First-principles data

Task: estimate the DFT (r2SCAN) result for HfTi3P4 in P3m1.
Answer: compression modulus 145 GPa

Task: estimate the r2SCAN+rVV10 result for Al<sub>4</sub>GeSiTe<sub>2</sub> in I-42m, no. 121.
Answer: compression modulus 59 GPa

Q: What does phonons at Γ and the response to a field (r2SCAN) give for AgCuWTe4 in I222 (temperature: 600, bands: hse06, carriers: holes, doping: 19)?
A: The static dielectric constant used in AMSET is 9.3 and the effective polar optical phonon energy is 14 meV.

Q: What does DFT (r2SCAN) give for Os<sub>4</sub>TaHfSc<sub>2</sub> in P4/mmm, no. 123?
A: The bulk resistivity at room temperature is 3.6 μΩ·cm.

Task: estimate the DFT (r2SCAN) result for CaTe<sub>2</sub> in Pa-3, no. 205.
Answer: net magnetic moment μ 0.00 μB per atom

Q: What does r2SCAN+rVV10 give for AlSi<sub>2</sub>C<sub>2</sub>N in P3m1, no. 156?
A: The compression modulus is 222 GPa.

Task: estimate the DFT (r2SCAN) result for Pt<sub>3</sub>Mg<sub>2</sub>O<sub>8</sub> in R-3m, no. 166.
Answer: clamped-ion permittivity ε<sub>∞</sub> computed with the r2SCAN functional 5.48

Task: estimate the DFT (r2SCAN) result for AgSi2As3 in Cc.
Answer: calculated E<sub>g</sub>^dir 0.26 eV

Q: What does r2SCAN+DMFT at 600 K with no U on the anions give for Ni<sub>7</sub>O<sub>8</sub> in Fm-3m, no. 225 (double counting: following, bands: r2scan, kelvin: 600, wavelength: 633)?
A: The reflectivity at 633 nm (DMFT) is 18 %, the α<sub>DMFT</sub>(λ = 633 nm) is 9.2 per μm, the E(α = 5 μm⁻¹) in DMFT (insulator) is 1.4 eV and the solar-weighted absorptance of a 200 nm layer from dynamical mean-field theory is 71 %.

Task: estimate the DFT (r2SCAN) result for ScRu2Ge2 in P4/nmm.
Answer: density ρ 7.66 g cm⁻³, energy relative to competing phases 176 meV per atom, cohesive energy 5.32 eV atom⁻¹ and DOS(E<sub>F</sub>) 0.59 per eV per atom

Q: What does DFT (r2SCAN) give for the (01-11) surface plane of TiZr<sub>3</sub>N<sub>4</sub> in P-3m1, no. 164?
A: The E<sub>vac</sub> − E<sub>F</sub> is 3.26 eV.

Q: What does DFT (r2SCAN) give for MoC in Pm-3m, no. 221?
A: The density ρ is 7.26 g cm⁻³, the energy relative to competing phases is 876 meV per atom, the cohesive energy is 5.91 eV atom⁻¹ and the DOS(E<sub>F</sub>) is 0.64 per eV per atom.
Measurements on MoC (phase not stated) find a density of 8.88 g/cm³ (X-ray).

Q: What does hybrid DFT (HSE06) give for AlZnOsTa in F-43m, no. 216?
A: The calculated E<sub>g</sub>^dir is 0.89 eV, the density ρ is 12.93 g cm⁻³ and the energy relative to competing phases is 131 meV per atom.

Q: What does DFT (r2SCAN) give for Cu<sub>3</sub>Ni<sub>2</sub> in C2/m, no. 12?
A: The cell volume per atom is 11.0 A^3/atom.

Q: What does DFT (r2SCAN) give for Ag<sub>3</sub>LaO<sub>6</sub> in C2/m, no. 12?
A: The heat of formation is -1.00 eV atom⁻¹.

Task: estimate the r2SCAN+U result for the (101) surface plane of V<sub>6</sub>Mg<sub>5</sub>O<sub>10</sub>F<sub>2</sub> in P4/mmm, no. 123 (remark: may be polar).
Answer: surface energy σ 1.44 J/m²

Task: estimate the DFT (r2SCAN) result for Rb<sub>3</sub>O in P6<sub>3</sub>/mcm, no. 193 (spin-orbit: if heavy).
Answer: minimum eigenvalue of the electron-phonon resistivity tensor ρ<sub>e</sub>-ph at room temperature 21.85 μΩ·cm, ratio of the resistivity along the least conductive direction to that along the most conductive 2.43, ρ<sub>ph</sub>(77 K) from Ziman's formula (r2SCAN, with any SOC correction) 6.67 μΩ·cm, temperature coefficient of the phonon-limited resistivity at room temperature (r2SCAN, with any spin-orbit correction) 0.358 % per K, Drude momentum relaxation time of electrons at room temperature in r2SCAN, with any spin-orbit coupling correction included 35.8 fs and ħω_p (r2SCAN, incl. any SOC correction) 1.95 eV

Q: What does r2SCAN+U give for Cr<sub>3</sub>Fe<sub>2</sub>Ag<sub>4</sub>Na<sub>3</sub>O<sub>16</sub> in Cm, no. 8?
A: The cell volume per atom is 12.5 A^3/atom.

Q: What does DFT (PBEsol) give for AlB2-type TaB<sub>2</sub> in P6/mmm, no. 191?
A: The heat of formation is -0.72 eV atom⁻¹.
In the lab, TaB2 (P6/mmm) shows a formation enthalpy of -194.7 kJ/mol (298 K, calorimetry).

Q: What does DFT (r2SCAN) give for FeNi<sub>2</sub>O<sub>3</sub> in Immm, no. 71?
A: The heat of formation is -1.17 eV atom⁻¹.

Q: What does r2SCAN+D4 give for Th<sub>2</sub>Te<sub>5</sub> in Cmcm, no. 63?
A: The calculated electronic band gap is 0.00 eV.

Q: What does hybrid DFT (HSE06) give for Ho<sub>6</sub>PoO<sub>12</sub> in R-3, no. 148?
A: The position of the strongest Raman peak (HSE06) is 674 1/cm, the absolute Raman efficiency of the dominant line above 50 cm⁻¹ at the HSE06 level is 638.9 10⁻⁹ per cm and steradian, the HSE06 differential Raman cross section per unit volume summed over all non-LO lines above 50 cm⁻¹ is 1132.6 10⁻⁹ per cm and steradian, the HSE06 area fraction of the strongest peak in the Raman spectrum is 56 % and the highest Γ-point phonon frequency without LO–TO splitting (HSE06) is 674 1/cm.

Task: estimate the r2SCAN+rVV10 result for Ga<sub>3</sub>InS<sub>4</sub> in Cmce, no. 64.
Answer: shear modulus 20 GPa and tensile modulus 51 GPa

Task: estimate the r2SCAN+rVV10 result for KCsSb in Pnma, no. 62.
Answer: compression modulus 15 GPa